DFT results

AuPS₂ [Pm, no. 6] (+2% biaxial strain in the (100) plane) was studied in rev-vdW-DF2 (remark: without LO-TO splitting), where its highest zone-center phonon frequency equals 552 cm-1.
Within SevenNet-0 (machine-learned potential), Ba₂Al₃Ge [P6̄m2, no. 187] (remark: without LO-TO splitting) is found to have a highest zone-center phonon frequency of 326 cm-1.
Within PET-MAD-S 1.6+D3(BJ) (machine-learned potential), Cd₄SSe₂Te [I4̄2m, no. 121] (remark: without LO-TO splitting) is found to have a highest zone-center phonon frequency of 265 cm-1.
Rb₂GeF₄Br₂ [I4/mmm, no. 139] (+0.75% biaxial strain in the (100) plane) was studied in GGA-PBEsol (remark: without LO-TO splitting), where its highest zone-center phonon frequency equals 552 cm-1.
Ti₆HfNb₂In₃ [Cmmm, no. 65] (+2.4% biaxial strain in the (001) plane, other dimensions held) was studied in r²SCAN (remark: without LO-TO splitting), where its highest zone-center phonon frequency equals 234 cm-1.
Hf₂S [P6₃/mmc, no. 194] (+1.5% biaxial strain in the (0001) plane) was studied in GGA-PBEsol (remark: without LO-TO splitting), where its highest zone-center phonon frequency equals 321 cm-1.
Ti3Si [I4/mmm] was studied in HSE (remark: without LO-TO splitting), where its highest zone-center phonon frequency equals 341 cm-1.
Within Tersoff (force field), ZnO [P6₃mc, no. 186] (-0.5% biaxial strain in the (11-20) plane) (remark: without LO-TO splitting) is found to have a highest zone-center phonon frequency of 679 cm-1.
Within GGA-PBEsol, BaMgYWO₆ [Cm, no. 8] (remark: without LO-TO splitting) is found to have a highest zone-center phonon frequency of 764 cm-1.
Pd₄InGaAl₄ [C2/m, no. 12] (at 3 GPa) was studied in r²SCAN (remark: without LO-TO splitting), where its highest zone-center phonon frequency equals 347 cm-1.
Experimentally, unstrained SnO2 (P42/mnm) has a highest zone-centre phonon of 781 cm⁻¹ (Raman). Within HISS, rutile SnO2 [P42/mnm] (+1.2% shear strain between [001] and [110]) (remark: without LO-TO splitting) is found to have a highest zone-center phonon frequency of 815 cm-1.
Within PET-OMAD-S (machine-learned potential), InAlPAs [P4̄m2, no. 115] (remark: without LO-TO splitting) is found to have a highest zone-center phonon frequency of 403 cm-1.
Experimentally, unstrained HfO2 (P21/c) has a highest zone-centre phonon of 773 cm⁻¹ (Raman scattering). Within r²SCAN, baddeleyite-type HfO₂ (+1.12% shear strain between [001] and [010]) (remark: without LO-TO splitting) is found to have a highest zone-center phonon frequency of 771 cm-1.
When unstrained SiS2 (bulk chain structure of edge-sharing tetrahedra, Ibam) is measured, the highest zone-centre phonon is 630 cm⁻¹ (Raman). CdI2-type SiS₂ (-1% uniaxial strain along [11-20]) was studied in rVV10 (remark: without LO-TO splitting), where its highest zone-center phonon frequency equals 547 cm-1.
Within PET-OMAD-S (machine-learned potential), TaW2 [Cmcm] (on the lattice of TaNb2) (remark: without LO-TO splitting) is found to have a highest zone-center phonon frequency of 177 cm-1.
Within rVV10, As₂Se₃ [C2/m, no. 12] (remark: without LO-TO splitting) is found to have a highest zone-center phonon frequency of 227 cm-1.
Within GGA-PBEsol, RbCdBiI₆ [P312, no. 149] (at 3 GPa) (remark: without LO-TO splitting) is found to have a highest zone-center phonon frequency of 144 cm-1.
Within PBEsol+D3, Ag₃SeF [R3, no. 146] (remark: doubtful: it relaxed to a cell whose proportions differ from the given one's by over 8%; without LO-TO splitting) is found to have a highest zone-center phonon frequency of 335 cm-1.
Ga₃AlAs₃Sb [Amm2, no. 38] was studied in r²SCAN (remark: without LO-TO splitting), where its highest zone-center phonon frequency equals 339 cm-1.
Cu2SnO2 [C2/c] was studied in GGA-PBEsol (remark: without LO-TO splitting), where its highest zone-center phonon frequency equals 577 cm-1.
MoSi2-type Ti₂Pd (-0.75% biaxial strain in the (110) plane) was studied in r²SCAN (remark: without LO-TO splitting), where its highest zone-center phonon frequency equals 323 cm-1.
Within rVV10, La₄Se₃SAt₄ [Cm, no. 8] (remark: without LO-TO splitting) is found to have a highest zone-center phonon frequency of 232 cm-1.
Within SevenNet-l3i5+D3(BJ) (machine-learned potential), NaInPbO₄ [I4̄, no. 82] (remark: without LO-TO splitting) is found to have a highest zone-center phonon frequency of 607 cm-1.
Within PET-OMAD-S (machine-learned potential), In2Al2NSb3 [P3m1] (remark: without LO-TO splitting) is found to have a highest zone-center phonon frequency of 500 cm-1.
Within r²SCAN, NiSn [P6₃/mmc, no. 194] (on the lattice of PtSn) (remark: without LO-TO splitting) is found to have a highest zone-center phonon frequency of 145 cm-1.
Within PBEsol+D3, Al₂C [P6₃/mmc, no. 194] (remark: without LO-TO splitting) is found to have a highest zone-center phonon frequency of 662 cm-1.
SnPbGe₂ [Pmc2₁, no. 26] was studied in HSE (remark: without LO-TO splitting), where its highest zone-center phonon frequency equals 232 cm-1.
Measurements on unstrained SnS2 (P-3m1) find a highest zone-centre phonon of 339 cm⁻¹ (single crystal, room-temperature far-infrared reflectivity). Within rev-vdW-DF2, 2H-SnS₂ (+2.25% shear strain between [1-100] and [0001]) (remark: without LO-TO splitting) is found to have a highest zone-center phonon frequency of 328 cm-1.
Within GGA-PBEsol, YLuBiO₂ [I4mm, no. 107] (remark: without LO-TO splitting) is found to have a highest zone-center phonon frequency of 550 cm-1.
Ag₄Pt₂InAl [P6̄m2, no. 187] was studied in PET-OMAD-S (machine-learned potential) (remark: without LO-TO splitting), where its highest zone-center phonon frequency equals 261 cm-1.
In the lab, Sn (diamond cubic (alpha-Sn), Fd-3m) shows a highest zone-centre phonon of 198 cm⁻¹ (film, 300 K, Raman spectroscopy). α-Sn [Fd-3m] was studied in PBEsol+D3(BJ) (remark: without LO-TO splitting), where its highest zone-center phonon frequency equals 192 cm-1.
Sc4As3Sb [Cmmm] was studied in GGA-PBEsol (remark: without LO-TO splitting), where its highest zone-center phonon frequency equals 284 cm-1.